- Hf6ZnBi2 in P-62m: mBEEF volume per atom 21.2 Å³ per atom
- Pd8Ga6SnGe in R3, No. 146, ε_biax = -0.5% in the (0001) plane: PET-OMAD-S (machine-learned potential) volume per atom 15.0 Å³ per atom
- LiCoSe2 in R-3m: PET-OMat-S (machine-learned potential) volume per atom 17.0 Å³ per atom
- TaTcIrAl in P4/nmm, No. 129: PET-MAD-S 1.6 (machine-learned potential) volume per atom 14.9 Å³ per atom
- Fe3CoNi12 in P4/mmm, No. 123: HSE06 hybrid DFT volume per atom 11.2 Å³ per atom
- NiSn2P3 in Cm: SCAN volume per atom 21.8 Å³ per atom
- VCu in P4/mmm: r2SCAN meta-GGA volume per atom 12.3 Å³ per atom
- L12 Cu3Ag: PET-OMat-S (machine-learned potential) volume per atom 13.3 Å³ per atom
- MgZn2S3 in C222, No. 21: DFT (PBEsol) volume per atom 20.3 Å³ per atom
- Nb2Mo3Se10 in Cm, No. 8: r2SCAN+rVV10 volume per atom 21.1 Å³ per atom
- TiCoCu in P4/nmm: MACE-MPA-0 (machine-learned potential) volume per atom 13.1 Å³ per atom
- Sc5CuSe6S2 in R3m, No. 160: PET-MAD-S 1.6 (machine-learned potential) volume per atom 23.5 Å³ per atom
- HfTiZr4Si4 in P4/m: DFT (PBEsol) volume per atom 17.6 Å³ per atom
- ZnS2O7 in P-1, No. 2: SevenNet-l3i5 (machine-learned potential) volume per atom 14.1 Å³ per atom
- ZnSnSb2 in I-42d, No. 122, uniaxial [110] strain of +2.4%: r2SCAN meta-GGA volume per atom 31.9 Å³ per atom
- C11H20N2O3 in P1, No. 1, 2 GPa: r2SCAN+D3(BJ) volume per atom 7.3 Å³ per atom [measured: C11H20N2O3 (P1) at ambient pressure: volume = 8.64 Å³/atom (298 K, diffraction)]
- Mn3Ag2 in I4/mmm, No. 139: DFT (PBEsol) (remark: doubtful) volume per atom 13.7 Å³ per atom
- Ni2Al in I4/mmm, No. 139: DFT-LDA volume per atom 10.9 Å³ per atom
- MgZn6S6Se in R3m, No. 160, 1 GPa: PET-OMat-S (machine-learned potential) volume per atom 20.8 Å³ per atom
- LuNb2Al4 in I4/mmm, No. 139, ε_biax = +3% in the (001) plane: HSE06 hybrid DFT volume per atom 19.0 Å³ per atom
- Cu2ZnSiSe2Te2 in C2, No. 5: PBE0 volume per atom 24.0 Å³ per atom
- ScICl in P1, No. 1, ε_biax = -0.75% in the (001) plane: rev-vdW-DF2 volume per atom 28.2 Å³ per atom
- In5P2As3 in I-4m2: SOGGA11 volume per atom 27.9 Å³ per atom
- AuCu3-type LaSn3: DFT (PBEsol) volume per atom 26.5 Å³ per atom [measured: volume = 27.17 Å³/atom (diffraction)]
- SnGe2Si2 in Imm2, No. 44: GFN1-xTB (tight binding) volume per atom 24.7 Å³ per atom
- AgYPo2 in Imma, No. 74: PET-MAD-S 1.6 (machine-learned potential) volume per atom 31.4 Å³ per atom
- BeAs2 in C2/c, -0.8% biaxial strain in the (001) plane: DFT (PBEsol) volume per atom 18.6 Å³ per atom
- La4CoBiSb in Amm2, No. 38, uniaxial [100] strain of -1.5%: HSE06 hybrid DFT volume per atom 29.9 Å³ per atom
- Sr2CaAl7 in P-4m2, No. 115: r2SCAN meta-GGA volume per atom 24.6 Å³ per atom
- Sn7S6Te in R-3m, No. 166: r2SCAN meta-GGA volume per atom 25.5 Å³ per atom
- C10H20MgO12 in P-1: PET-OMat-S+D3(BJ) (machine-learned potential) volume per atom 8.6 Å³ per atom [measured: volume = 8.84 Å³/atom (296 K, diffraction)]
- ScCrW4 in Cm, at 6 GPa: DFT (PBEsol) volume per atom 15.1 Å³ per atom